First-principles data

Formula, Space group, Functional, Remark, Mean atomic volume [Å^3/atom], experiment
Cd2Nb2O7, C2/m, SevenNet-l3i5 (machine-learned potential), -, 16.1, Cd2Nb2O7 (Fd-3m): volume = 12.67 Å³/atom (diffraction)
Y2RuFe3, P63/mmc, r²SCAN, doubtful, 17.1, -
VRh, P2/m, r²SCAN, -, 13.4, VRh (P4/mmm): volume = 13.58 Å³/atom (diffraction)
ScSn3, P63/mmc, r²SCAN, -, 24.6, -
tetragonal SrTiO3, -, r²SCAN, -, 12.0, volume = 11.84 Å³/atom (diffraction)
LaAuAl5Ga, P4mm, r²SCAN, -, 19.6, -
Sr2Sb2O4BrCl, Pm, PBEsol, -, 21.4, -
Mn2CoGe, F-43m, r²SCAN, -, 13.2, -
Ga3AlN2As2, P1, r²SCAN, -, 16.4, -
RuPd3Ni2, P2/m, SevenNet-l3i5 (machine-learned potential), -, 13.9, -
HfTi7Ta4Fe4, C2/m, r²SCAN, -, 15.8, -
SrPtZn, P-6m2, PBEsol, -, 22.9, -
FrLiMgTe2, I-4m2, PBEsol, -, 33.2, -
La2Ag2O5, C2/m, r2SCAN+D3(BJ), -, 15.0, -
Co4Hf2Si3Ge, Amm2, r²SCAN, -, 13.3, -
Ca3Zn, Pnma, PBEsol, -, 32.8, -
Ge2SnCl4F4, C2/m, vdW-DF-cx, -, 20.7, -
Li4Si2SeS5, Cm, PBEsol, -, 19.8, -
BeCd4S5, I-4, SevenNet-0 (machine-learned potential), -, 23.3, -
ThCl4, I41/a, r²SCAN, -, 27.3, ThCl4 (I41/amd): volume = 26.98 Å³/atom (diffraction)
Dy2IrRu3Si4, C222, PET-OMat-S (machine-learned potential), -, 16.7, -
AgGaTe2, P21/c, PET-OMat-S (machine-learned potential), -, 31.1, AgGaTe2 (I-42d): volume = 29.51 Å³/atom (diffraction)
Gd2ZrO5, Cmcm, rigid-ion Morse (force field), -, 16.3, -
Ta2MoN3, P-6m2, PET-OMat-S (machine-learned potential), -, 10.7, -